Computed values

compound & space group & system & functional & remark & result & measured \\
\hline
GaB₅N₃P₃ & Amm2 & external pressure of 1 GPa & GFN1-xTB (tight binding) & - & near-Fermi-level density of states (DOS, window half-width ≈ 0.4 eV) 0.047 states/eV per atom & - \\
BiO2 & P42/mnm & - & r2SCAN & - & lattice parameter a 5.111 Å; unit-cell parameter c 3.540 Å; density ρ 8.656 g/cm³; average nearest-neighbor distance ⟨dNN⟩ 2.223 Å; shortest Bi–neighbor distance in the first coordination shell 2.223 Å; maximum first-shell bond length around bismuth 2.251 Å & - \\
Ga₂NAs & R3m & - & PBEsol & - & ΔEf -0.1 eV per atom & - \\
SnSi₂O₆ & C222 & external pressure of 2 GPa & LDA & - & effective mass of electrons 0.62 m₀ & - \\
trigonal Te & P3121 & +1.5% biaxial strain in the (10-10) plane & r²SCAN+rVV10 & - & strain energy 2.364 meV/atom; mean in-plane normal stress in the tension-positive convention 0.738 GPa & - \\
Rb₃CuO₂ & R3̄c & - & PBE & - & ΔEf -1.0 eV per atom & - \\
Ti₆GaBSb & P6̄ & - & LDA & - & near-Fermi-level density of states (DOS, window half-width ≈ 0.2 eV) 0.666 states/eV per atom & - \\
4H-SrMnO₃ & - & uniaxial strain ε = +0.8% along [11̄00] & PBEsol & not the ground state & V/N 12 Å3/atom & unstrained SrMnO3 (P63/mmc): volume 11.64 Å³/atom (diffraction) \\
RbAgO & P4/nmm & - & MACE-MPA-0 (machine-learned potential) & - & lowest Γ-point phonon frequency excluding acoustic modes (imaginary reported as negative) -59.49 cm^-1 & - \\
Ti4V3N7 & C2/m & - & r2SCAN & - & near-Fermi-level density of states (DOS, window half-width ≈ 0.4 eV) 0.452 states/eV per atom & - \\
Li₂MnV₃O₈ & R3m & with the lattice vectors of Li₂MnNb₃O₈ & r2SCAN & - & net magnetic moment μ 0.6 μ_B/atom & - \\
Ga₃AlSb₃As & Amm2 & - & PBEsol & doubtful: it includes the strain energy of another functional's geometry & ΔEf -0.2 eV per atom & - \\